Computed values

Crystal & Space group & Case & Theory & Result & experiment \\
\hline
Ta7W & Cmmm & -2% uniaxial strain along [100] & OFR2 & computed bandgap energy 0.00 eV & - \\
rock-salt CdTe & Fm-3m & +1.5% biaxial strain in the (111) plane, other dimensions held & HSE06 & computed bandgap energy 0.00 eV & unstrained CdTe (zincblende, F-43m): band gap 1.4 eV \\
In$_{2}$O$_{3}$ & Cmcm, no. 63 & - & r2SCAN & mean atomic volume 11.9 Å³/atom & In2O3 (R-3c): volume 12.61 Å³/atom (diffraction) \\
Co$_{3}$Al$_{4}$ & I4/mmm, no. 139 & +1.5% biaxial strain parallel to (001) & r2SCAN & net magnetization 0.52 μ_B/atom & - \\